{"formula": "CuSiO₃ (copper(II) metasilicate)", "sg": "#51", "case": "C replacing O (C_{O}) (2-fold site), 1 out of 24", "xc": "r2SCAN0", "remark": "not the ground state; doubtful: a hybrid seldom loses a moment, so this one has probably kept a false state from its start", "calculated widest gap near the Fermi level [eV]": 1.958, "calculated gap between filled and empty levels [eV]": 1.958, "net spin moment of the cell [μB]": 0.000, "largest spin moment on one atom [μB]": 0.816, "experiment": "undoped CuSiO3 (dehydrated dioptase, R-3): band gap 3.52 eV (powder, 300 K, UV-VIS reflectance)"}
{"formula": "W4GeSi7", "sg": "P4mm", "case": "As substituting for Si (site 4 of 5), 1 in 28", "xc": "DFT (PBEsol)", "density of states within about 0.4 eV of the Fermi level [states/eV per atom]": 0.163}
{"formula": "Hf2IrCo2", "sg": "P4/mbm", "case": "(100) surface, 9.9 Å film", "xc": "PET-OMat-S (machine-learned potential)", "surface energy [J/m2]": 2.01}
{"formula": "WMo2Se3Te3", "case": "sheet", "xc": "hybrid DFT (HSE06)", "remark": "doubtful", "ionization energy [eV]": 5.20}